Calculated properties

ordered ZnS0.8Te0.2 (R3m), 4.5 GPa by HSE06 → computed band gap 1.27 eV
Cd5SnS5Te (P3m1) by r2SCAN → computed band gap 0.28 eV
MgSrPdAg (R3m) by r2SCAN+D3(BJ) → density of states within about 0.2 eV of the Fermi level 0.348 states/eV per atom, mean Fermi velocity 8.021 10⁵ m/s
Sb2O3 (P21/c), (010) plane strained biaxially by -3.6% by rVV10 → volume 16.5 Å³/atom; vs lab value: unstrained Sb2O3 (Fd-3m): volume = 17.34 Å³/atom (diffraction)
TiCu2Al (F-43m), on the lattice of TiCu2Ga by r2SCAN → density of states within about 0.2 eV of the Fermi level 0.543 states/eV per atom, mean Fermi velocity 3.554 10⁵ m/s, Drude plasma energy (mean over directions) 4.139 eV, resistivity times mean free path, ρλ (mean over directions) 11.51 10⁻¹⁶ Ω m²
Cs2SrMgBi2 (P-4m2) by TASK → mean electron mass 0.22 m_e
Zn4S3Te (R3m), -4.5% uniaxial strain along [0001] by r2SCAN → computed smallest direct gap 0.965 eV
Rb2PdAgF6 (Fm-3m) by PBEsol+DMFT → largest lasting moment of a d shell in the paramagnet 1.177 μB, largest instantaneous moment of a d shell 1.565 μB, mass enhancement of the quasiparticles 3.191